formula & symmetry & functional & V/N [Å³ per atom] & expt. \\
\hline
Sr2Au2Bi & P4/mbm, no. 127 & r2SCAN+rVV10 & 28 & - \\
LiAgPdF5 & C2/c, no. 15 & DFT (r2SCAN) & 14 & - \\
LaAu6In & Pmm2, no. 25 & DFT (r2SCAN) & 21 & - \\
NdPdCd2 & Cmcm, no. 63 & DFT (r2SCAN) & 22 & - \\
Mg2MnNb2O8 & C2/c & r2SCAN+U & 11 & - \\
Bi6SbO12 & R-3, no. 148 & DFT (r2SCAN) & 15 & - \\
Ca7Al10 & R-3m, no. 166 & DFT (r2SCAN) & 24 & - \\
C4H2BrIN2 & Pnma & r2SCAN+rVV10 & 16 & volume = 16.75 Å³/atom (293 K, diffraction) \\
Ba3Au2Zn3 & Cmcm, no. 63 & DFT (r2SCAN) & 30 & - \\
Li5NI2 & Immm & DFT (r2SCAN) & 20 & - \\
Rb5Np2Cl12 & P-1, no. 2 & r2SCAN+U & 33 & - \\
weberite-type Gd3NbO7 & Cmcm, no. 63 & DFT (r2SCAN) & 13 & - \\
CaMg3Si4O12 & C2 & DFT (r2SCAN) & 11 & - \\
C17H16O2S & P-1 & r2SCAN+rVV10 & 9 & - \\
Rb2K3IO6 & C2/m, no. 12 & DFT (r2SCAN) & 18 & - \\
FrBaNbS4 & P21/m, no. 11 & r2SCAN+rVV10 & 32 & - \\
Y6GeSe4 & Cmcm, no. 63 & r2SCAN+rVV10 & 25 & - \\
Ta2CrPt9 & P4/mmm, no. 123 & DFT (r2SCAN) & 15 & - \\
Hf2Nb4In3C3 & C2/c & DFT (r2SCAN) & 16 & - \\
Pd7GeSb2 & I4/mmm, no. 139 & DFT (r2SCAN) & 17 & - \\
Mn3N & P6322, no. 182 & DFT (r2SCAN) & 12 & - \\
Ti4GaSn & P-6m2, no. 187 & DFT (r2SCAN) & 17 & - \\
Ti6MoNi5 & Immm, no. 71 & DFT (r2SCAN) & 14 & - \\
Pd6Cu5Sb & Cmmm & DFT (r2SCAN) & 14 & - \\